DFT results

r²SCAN gives a (131)-oriented surface of Zr$_6$C$_5$N [C2/m, #12] a vacuum work function of 3.5 eV.
r²SCAN predicts that Fe$_3$Ni$_9$Zn$_2$P$_7$ [P$\bar{6}$, #174] has a net magnetization of 0.0 μ_B/atom.
r²SCAN predicts that Cs$_6$W$_2$O$_9$ [I4/m, #87] has a crystal density of 5.14 g/cm^3, a formation energy with respect to competing phases of 29 meV per atom and a cohesive energy E$_c$ of 4.85 eV/atom.
r2SCAN+rVV10 predicts that Cu$_4$Al$_{20}$TeS$_{31}$ [P1, #1] has a net magnetization of 0.0 μ_B/atom.
r2SCAN+rVV10 predicts that a (0001)-oriented surface of NaIrSeS [P3m1, #156] (remark: may be polar) has a surface energy σ of 0.8 J/m^2.
r²SCAN predicts that WB6O12 [R-3] has a crystal density of 2.91 g/cm^3, a formation energy with respect to competing phases of 58 meV per atom and a cohesive energy E$_c$ of 6.61 eV/atom.
HSE gives CuZn$_2$AlSi$_2$O$_8$ [R3, #146] a calculated smallest direct gap of 2.42 eV, a crystal density of 3.91 g/cm^3 and a formation energy with respect to competing phases of 70 meV per atom.
r²SCAN gives Hf5Re24 [I-43m] a V/N of 16 Å3/atom.
G0W0 from r2SCAN (with r2SCAN's spin-orbit coupling added) gives ZrGe$_8$Si$_3$Se$_{24}$ [P1, #1] a calculated minimum direct band gap (G0W0+SOC) of 2.47 eV and a calculated difference between the direct and fundamental band gaps (G0W0+SOC) of 0.10 eV.
r²SCAN gives a neutral Co vacancy in Co$_3$Ni$_4$ZnGa$_4$ [P$\bar{3}$m1, #164] a net magnetic moment of the vacancy supercell relative to the pristine supercell of 1.66 μB.
r²SCAN predicts that W3TeO12 [P1] has a formation enthalpy of -2.0 eV/atom.
In the lab, MnSbS2Br (C2/m) shows a volume of 23.38 Å³/atom (diffraction). r2SCAN+rVV10 predicts that MnSbS$_2$Br [C2/m, #12] has a V/N of 23 Å3/atom.
r2SCAN+rVV10 predicts that (H3O)2(NO2)(NO3)3 [P1] has a net magnetization of 0.0 μ_B/atom.
r²SCAN predicts that the (111) surface of Ca3Ag8PbV16O48 [P422] has a surface energy σ of 0.6 J/m^2.
r²SCAN predicts that the (010) surface of Fe2Ga5N7 [Imm2] (remark: may be polar) has a surface energy σ of 1.8 J/m^2.
HSE predicts that MgWN$_2$ [P2$_1$/m, #11] has a formation enthalpy of -0.7 eV/atom.
r²SCAN gives Ba$_4$Tb$_8$Rh$_{12}$Ir$_{11}$ [P2/m, #10] a formation enthalpy of -0.6 eV/atom.
r²SCAN gives Y$_2$(CN$_2$)$_3$ [R$\bar{3}$c, #167] a formation enthalpy of -0.9 eV/atom.
r²SCAN gives Ti$_8$N$_7$ [C2/m, #12] a crystal density of 5.28 g/cm^3, a formation energy with respect to competing phases of 0 meV per atom, a cohesive energy E$_c$ of 6.61 eV/atom and a density of states at the Fermi level of 0.41 per eV per atom.
r2SCAN+rVV10 predicts that Cs$_4$TaIn$_5$P$_8$ [I222, #23] has a formation enthalpy of -0.5 eV/atom.
r²SCAN gives the (101) surface of ZrNiB2 [Cmcm] (no spin) a vacuum work function of 4.0 eV.
HSE predicts that Sr2TeSe [R-3m] has a calculated band gap E$_g$ of 2.6 eV.
r²SCAN gives the (101) surface of NdNiSb2 [P4/nmm] an energy of oxygen adsorption with the regularized-restored SCAN (r²SCAN) functional of -1.16 eV.
r2SCAN+rVV10 gives LiSbTe$_2$ [R$\bar{3}$m, #166] a bulk modulus of 35 GPa.